Task: estimate the DFT (LDA) result for MoVSeTe3 [P3m1].
Answer: total magnetic moment per atom 0.13 μ_B/atom

Task: estimate the PBEsol+U result for MnRb₂Te₂ [Ibam, No. 72] (at 8 GPa).
Answer: total magnetic moment per atom 1.00 μ_B/atom

Task: estimate the DFT-PBEsol result for MnCdS₂ [Cm, No. 8] (-2.4% uniaxial strain along [010]).
Answer: total magnetic moment per atom 0.00 μ_B/atom

Task: estimate the PBE+U result for Sr3RuMn2O9 [P63/mmc].
Answer: total magnetic moment per atom 0.00 μ_B/atom

Q: What does DFT (LDA) give for ZrV2SSe5 [P3m1]?
A: The total magnetic moment per atom is 0.16 μ_B/atom.

Q: What does DFT-PBE give for ZnMn2O4 [I41/amd] (+1.2% uniaxial strain along [001]) (remark: not the ground state)?
A: The total magnetic moment per atom is 1.14 μ_B/atom.

Task: estimate the DFT-PBE result for a two-dimensional crystal of CrVCl₆.
Answer: total magnetic moment per atom 0.62 μ_B/atom

Q: What does DFT-PBE give for MnFeSb [P4/nmm] (on the lattice of MnFeAs)?
A: The total magnetic moment per atom is 0.00 μ_B/atom.

Task: estimate the DFT-PBEsol result for FeCoB [Fmmm].
Answer: total magnetic moment per atom 0.91 μ_B/atom

Q: What does PBE+U give for TaMn₃RbO₉ [P-6c2, No. 188]?
A: The total magnetic moment per atom is 0.64 μ_B/atom.

Task: estimate the RPBE result for NiCuCa₂O₆ [P4/mmm, No. 123].
Answer: total magnetic moment per atom 0.15 μ_B/atom

Task: estimate the LDA+U result for sodium ferrate(V) (Na₃FeO₄) [Pmn2₁, No. 31] (+1.6% biaxial strain in the (001) plane).
Answer: total magnetic moment per atom 0.38 μ_B/atom

Q: What does DFT-PBEsol give for wolframite nickel tungsten oxide (+1.5% uniaxial strain along [001], other dimensions held)?
A: The total magnetic moment per atom is 0.33 μ_B/atom.

Task: estimate the PBE+U result for FeCrNa₂O₄ [Imma, No. 74].
Answer: total magnetic moment per atom 0.00 μ_B/atom

Task: estimate the DFT-PBEsol result for elemental iron (Fe) [Fm-3m, No. 225] (remark: doubtful).
Answer: total magnetic moment per atom 0.39 μ_B/atom
Measurements on Fe (bcc, Im-3m) find a saturation moment per atom of 2.18 μB (derived from saturation magnetisation).

Task: estimate the DFT-PBE result for Ga₈CoZr₂ [P4/mmm, No. 123].
Answer: total magnetic moment per atom 0.00 μ_B/atom

Task: estimate the r²SCAN+rVV10 result for manganese metagermanate ilmenite (+2.4% biaxial strain in the (0001) plane).
Answer: total magnetic moment per atom 0.00 μ_B/atom

Task: estimate the DFT-PBE result for CrZrO₂ [P-6, No. 174].
Answer: total magnetic moment per atom 0.58 μ_B/atom

Task: estimate the PBE+D3(BJ) result for WVSe₂Te₂ [P3m1, No. 156].
Answer: total magnetic moment per atom 0.14 μ_B/atom

Q: What does DFT (LDA) give for HFeSe₂ [Pnnm, No. 58] (+4.5% biaxial strain in the (100) plane)?
A: The total magnetic moment per atom is 0.21 μ_B/atom.

Task: estimate the DFT (LDA) result for TaTiO₄ [Cmmm, No. 65].
Answer: total magnetic moment per atom 0.00 μ_B/atom

Task: estimate the revTPSS result for Fe2CoZn [P4/mmm].
Answer: total magnetic moment per atom 1.69 μ_B/atom

Q: What does vdW-DF give for ZrReS4 [P-6m2] (remark: doubtful)?
A: The total magnetic moment per atom is 0.00 μ_B/atom.

Task: estimate the PBE+U result for Co₃LiRb₂F₁₂ [C2/m, No. 12].
Answer: total magnetic moment per atom 0.22 μ_B/atom

Task: estimate the DFT-PBEsol result for ReMoS₄ [P-6m2, No. 187].
Answer: total magnetic moment per atom 0.07 μ_B/atom

Q: What does rVV10 give for MnNBr [P-6m2] (remark: not the ground state)?
A: The total magnetic moment per atom is 1.33 μ_B/atom.

Q: What does DFT-r2SCAN give for VTa₃O₈ [P2/m, No. 10] (+2% biaxial strain in the (001) plane) (remark: doubtful: the cell isn't fully relaxed)?
A: The total magnetic moment per atom is 0.28 μ_B/atom.

Task: estimate the HSEsol result for ZrVS₄ [P2/m, No. 10].
Answer: total magnetic moment per atom 0.17 μ_B/atom

Task: estimate the DFT-r2SCAN result for NiCr₃Sb₄ [P-3m1, No. 164].
Answer: total magnetic moment per atom 1.30 μ_B/atom

Task: estimate the PBEsol+U result for cubic lanthanum iron oxide (at 2.5 GPa) (remark: doubtful).
Answer: total magnetic moment per atom 1.00 μ_B/atom
When LaFeO3 (orthorhombic perovskite, Pnma) at ambient pressure is measured, the saturation moment per atom is 0.0088 μB (single crystal, in a saturating field, weak ferromagnetic moment of canted antiferromagnet, bulk).

Q: What does DFT-r2SCAN give for lithium iron(II) phosphate (LiFePO₄) [I-4, No. 82]?
A: The total magnetic moment per atom is 0.57 μ_B/atom.
In experiments on LiFePO4 (orthorhombic olivine, Pnma), the saturation moment per atom is 0.6286 μB (single crystal, in a saturating field, 5 K, pulsed-field magnetization).

Q: What does DFT-PBEsol give for Ga₃Co₂Ir [P4/mmm, No. 123] (at 3 GPa)?
A: The total magnetic moment per atom is 0.09 μ_B/atom.